DFT results

| crystal | symmetry | functional | remark | result | experimental value |
|---|---|---|---|---|---|
| GdTi3Te6 | R-3, rhombohedral | r²SCAN | - | maximum local magnetic moment 7.06 μ_B; spontaneous magnetization 0.32 T; Fermi-level spin polarization magnitude 66 % | - |
| MgNi5 | F-43m, cubic | r²SCAN | - | maximum local magnetic moment 0.88 μ_B; spontaneous magnetization 0.44 T; Fermi-level spin polarization magnitude 70 %; energy of the lowest non-ferromagnetic order relative to the ferromagnetic state 15.7 meV per magnetic atom | - |
| Ba4Fe4O9F2 | C2 | r²SCAN | - | maximum local magnetic moment 3.66 μ_B; spontaneous magnetization 0.00 T; energy of the lowest non-ferromagnetic order relative to the ferromagnetic state -345 meV per magnetic atom | - |
| Ac2AlTiO6 | I4/mmm, tetragonal | r²SCAN+U | - | maximum local magnetic moment 0.67 μ_B; spontaneous magnetization 0.00 T; energy of the lowest non-ferromagnetic order relative to the ferromagnetic state -9.6 meV per magnetic atom | - |
| Sr4Fe2Te4I5 | I4/m, tetragonal | r²SCAN+rVV10 | - | maximum local magnetic moment 3.21 μ_B; spontaneous magnetization 0.00 T; energy of the lowest non-ferromagnetic order relative to the ferromagnetic state -175 meV per magnetic atom | - |
| Na4Fe5O10 | C2/m | r²SCAN+U | the magnetic order is undecided | maximum local magnetic moment 3.98 μ_B; spontaneous magnetization 0.22 T; energy of the lowest non-ferromagnetic order relative to the ferromagnetic state -6 meV per magnetic atom | - |
| Mn7Sb8 | P-3m1, trigonal | r²SCAN+rVV10 | - | maximum local magnetic moment 3.76 μ_B; spontaneous magnetization 0.86 T; Fermi-level spin polarization magnitude 21 %; energy of the lowest non-ferromagnetic order relative to the ferromagnetic state 49 meV per magnetic atom | - |
| GdNi3 | R-3m, rhombohedral | r²SCAN | - | maximum local magnetic moment 7.14 μ_B; spontaneous magnetization 1.34 T; Fermi-level spin polarization magnitude 37 % | saturation moment per atom = 1.637 μB |
| ordered pyrochlore La3Co2Sb3O14 | - | r²SCAN+U | the magnetic order is undecided | maximum local magnetic moment 2.65 μ_B; spontaneous magnetization 0.00 T; energy of the lowest non-ferromagnetic order relative to the ferromagnetic state 0.0 meV per magnetic atom | - |
| RbCrCl3 | C2/m, monoclinic | r²SCAN+U+rVV10 | - | maximum local magnetic moment 3.42 μ_B; spontaneous magnetization 0.00 T; energy of the lowest non-ferromagnetic order relative to the ferromagnetic state -39 meV per magnetic atom | - |
| Sr2ScRuO6 | P21/m | r²SCAN | - | maximum local magnetic moment 1.47 μ_B; spontaneous magnetization 0.00 T; energy of the lowest non-ferromagnetic order relative to the ferromagnetic state -53 meV per magnetic atom | Sr2ScRuO6 (P21/c): ordered moment = 1.97 μB (for Ru, 3 K, neutron powder diffraction) |
| CsMnBi | P4/nmm, tetragonal | r²SCAN | - | maximum local magnetic moment 4.40 μ_B; spontaneous magnetization 0.00 T; energy of the lowest non-ferromagnetic order relative to the ferromagnetic state -188 meV per magnetic atom | ordered moment = 4.33 μB (for Mn, at 8.5 K, by neutron diffraction, on a powder) |
| RbLiMnO2 | P3m1, trigonal | r²SCAN | - | maximum local magnetic moment 3.82 μ_B; spontaneous magnetization 0.00 T; energy of the lowest non-ferromagnetic order relative to the ferromagnetic state -108.6 meV per magnetic atom | - |
| Fe7TiO12 | R-3m, rhombohedral | r²SCAN+U | the magnetic order is undecided | maximum local magnetic moment 3.99 μ_B; spontaneous magnetization 0.54 T; Fermi-level spin polarization magnitude 100 %; energy of the lowest non-ferromagnetic order relative to the ferromagnetic state -142 meV per magnetic atom | - |
| Cs3Mo2Br9 | P63/mmc | r²SCAN+rVV10 | - | maximum local magnetic moment 1.91 μ_B; spontaneous magnetization 0.00 T | - |
| GdSbF6 | R3, rhombohedral | r²SCAN+rVV10 | - | maximum local magnetic moment 6.87 μ_B; spontaneous magnetization 0.78 T; energy of the lowest non-ferromagnetic order relative to the ferromagnetic state 0.0 meV per magnetic atom | - |
| FeCoSi | P3m1, trigonal | r²SCAN+rVV10 | - | maximum local magnetic moment 2.88 μ_B; spontaneous magnetization 1.10 T; Fermi-level spin polarization magnitude 100 %; energy of the lowest non-ferromagnetic order relative to the ferromagnetic state 59 meV per magnetic atom | - |
| Ca4GdO(BO3)3 | Cm, monoclinic | r²SCAN | - | maximum local magnetic moment 6.84 μ_B; spontaneous magnetization 0.00 T; energy of the lowest non-ferromagnetic order relative to the ferromagnetic state -2 meV per magnetic atom | - |
| GdScAl6 | Fm-3m | r²SCAN | - | maximum local magnetic moment 7.14 μ_B; spontaneous magnetization 0.00 T; Fermi-level spin polarization magnitude 0.0 %; energy of the lowest non-ferromagnetic order relative to the ferromagnetic state -46 meV per magnetic atom | - |
| Sr4Cu3IrO12 | Im-3m, cubic | r²SCAN | - | maximum local magnetic moment 1.10 μ_B; spontaneous magnetization 0.00 T; Fermi-level spin polarization magnitude 0.0 %; energy of the lowest non-ferromagnetic order relative to the ferromagnetic state -11 meV per magnetic atom | - |
| Ag2VF8 | P-1, triclinic | r²SCAN+U | the magnetic order is undecided | maximum local magnetic moment 0.33 μ_B; spontaneous magnetization 0.07 T; Fermi-level spin polarization magnitude 99 %; energy of the lowest non-ferromagnetic order relative to the ferromagnetic state 0.0 meV per magnetic atom | - |
| LiCrMnGe | F-43m, cubic | r²SCAN | - | maximum local magnetic moment 3.72 μ_B; spontaneous magnetization 0.04 T; Fermi-level spin polarization magnitude 0.0 % | - |
| LiWF4 | Cmmm, orthorhombic | r²SCAN+U | - | maximum local magnetic moment 1.48 μ_B; spontaneous magnetization 0.48 T; energy of the lowest non-ferromagnetic order relative to the ferromagnetic state 1 meV per magnetic atom | - |
| NaMnAs | P-62m, hexagonal | r²SCAN | - | maximum local magnetic moment 4.12 μ_B; spontaneous magnetization 0.00 T; energy of the lowest non-ferromagnetic order relative to the ferromagnetic state -177 meV per magnetic atom | NaMnAs (PbFCl type, P4/nmm): ordered moment = 4.01 μB (for Mn, extrapolated to 0 K) |